formula & space group & system & measured & theory & theoretical energy gap [eV] \\
\hline
Mg2CdO3 & P21/m, #11 & - & - & PBEsol & 1.92 \\
α-quartz SiO2 & P3121 & (0001) surface, 9.1 Å film & bulk SiO2 (quartz, P3121): band gap 9.0 eV (approximate) & PBE+D3 & 3.67 \\
rock-salt BaS & Fm-3m & (001) surface, 16.1 Å film & bulk BaS (rock salt, Fm-3m): band gap 3.8 eV (indirect) & HSE06@PBE & 3.02 \\
boron nitride & F-43m, #216 & - & band gap 6.4 eV (zincblende, 300 K) & PBE & 4.47 \\
LaIrGe3 & I4mm & (100) surface, 8.8 Å film & bulk LaIrGe3 (I4mm): band gap 0 eV (a metal, no gap) & r2SCAN & 0.00 \\
zinc-blende CdSe & F-43m & (110) surface, 10.9 Å film & bulk CdSe (sphalerite, F-43m): band gap 1.7 eV (300 K, direct) & HSE06@PBE & 1.95 \\
α-tin(II) selenide & - & 2D sheet, 2 layers thick & SnSe (alpha phase monolayer, staggered black-phosphorus type, Pnma): band gap 2.12 eV (monolayer, film, 4.2 K, scanning tunneling spectroscopy) & HSE06@PBE & 1.28 \\
HfGeZrTiO8 & I-4, #82 & - & - & PBEsol & 3.21 \\